* TiTa₂V₃C₃ (titanium tantalum vanadium carbide) [P3m1, #156]: HSE06 hybrid DFT calculated energy band gap 0.00 eV
* NiAs-type IrSn [P63/mmc], +1.5% biaxial strain in the (11-20) plane, other dimensions held: r2SCAN+SOC calculated energy band gap 0.00 eV
* Hf₃ZrO₈ (hafnium zirconium oxide) [P-43m, #215]: DD-r2SCANH calculated energy band gap 6.52 eV
* B₅P₂AsSb₂ [C2, #5]: DD-RSH-CAM+SOC calculated energy band gap 1.58 eV
* SrYScTe₄ (strontium yttrium scandium telluride) [P2/m, #10], (001)-plane biaxial strain: +2.4%: r2SCAN meta-GGA calculated energy band gap 1.08 eV
* Ga₃Al₃P₄As₂ [Pmm2, #25]: HSE06 hybrid DFT calculated energy band gap 2.04 eV
* intermetallic CaMg₂Pt₂ [I4/mmm, #139], keeping the CaMg₂Au₂ lattice: HSE06 hybrid DFT calculated energy band gap 0.00 eV
* ZnCdGe₂P₃As [P1, #1], keeping the ZnCdSi₂P₃As lattice: HSE06 hybrid DFT calculated energy band gap 1.71 eV
* SrHOBr [P6₃mc, #186]: HSE06 hybrid DFT calculated energy band gap 5.71 eV
* intermetallic WRu₃ [I4/mmm, #139]: HSE06 hybrid DFT calculated energy band gap 0.00 eV
* Sb₂Se₂Te [R3m, #160], uniaxial strain ∥ [0001]: -1%: DFT-LDA calculated energy band gap 0.37 eV
* In2CN2O2 [P63/mmc]: HSE06 hybrid DFT calculated energy band gap 3.31 eV
* NbPt2S3Se3 [Cm]: optB88-vdW calculated energy band gap 0.00 eV
* Ga₃AlN₄ (gallium aluminum nitride) [R3m, #160], uniaxial strain ∥ [11-20]: -1.6%: HSE06 hybrid DFT calculated energy band gap 3.42 eV [measured: Ga3AlN4 (alloy, P63mc): band gap = 3.95 eV (film, 106 nm, 300 K, spectroscopic ellipsometry)]
* intermetallic TiRuAu₂ [P4/mmm, #123]: DFT-LDA calculated energy band gap 0.00 eV
* Ga3AlP2Sb2 [R3m]: HSE12s+SOC (remark: doubtful: the gap is so narrow that the bands may be crossed or inverted) calculated energy band gap 0.11 eV